DFT results

AlAs3GaIn2Sb (Pm) / r2SCAN (remark: doubtful: it includes the strain energy of another functional's geometry) / formation energy from the elements: -0.36 eV per atom
Al3AsP2O12 (C2) / r2SCAN (remark: doubtful: it includes the strain energy of another functional's geometry) / formation energy from the elements: -2.68 eV per atom
Ge2Sn (P-3m1) / r2SCAN (remark: doubtful: it includes the strain energy of another functional's geometry) / formation energy from the elements: 0.05 eV per atom
natisite-type GeLi2O5Ti / r2SCAN (remark: doubtful: it includes the strain energy of another functional's geometry) / formation energy from the elements: -2.54 eV per atom
cesium triiodide (CsI3) (Pnma) / PBEsol / formation energy from the elements: -1.08 eV per atom; vs observed: formation enthalpy = -361.9 kJ/mol, or -0.9377 eV/atom (298.15 K, National Bureau of Standards evaluation of measurements)
cadmium antimonide (CdSb) (Pbca) / revPBE (remark: doubtful: it includes the strain energy of another functional's geometry) / formation energy from the elements: -0.02 eV per atom; vs observed: formation enthalpy = -14.39 kJ/mol
InGa3Al2As2Sb4 (Cm) / revPBE (remark: doubtful: it includes the strain energy of another functional's geometry) / formation energy from the elements: -0.21 eV per atom
GeO4Sn (Cmmm) / PBE+D3(BJ) (remark: doubtful: it includes the strain energy of another functional's geometry) / formation energy from the elements: -1.51 eV per atom
Cu2LiNaSe2 (P4mm) / PBEsol / formation energy from the elements: -0.62 eV per atom
F6O4PbZr3 (Fm-3m) / PBEsol / formation energy from the elements: -3.42 eV per atom
Ga4Ni3 (C2/m) / MACE-MPA-0 (machine-learned potential) / formation energy from the elements: -0.29 eV per atom
Hg2SSe (P3m1) / LAK (remark: doubtful: it includes the strain energy of another functional's geometry) / formation energy from the elements: -0.03 eV per atom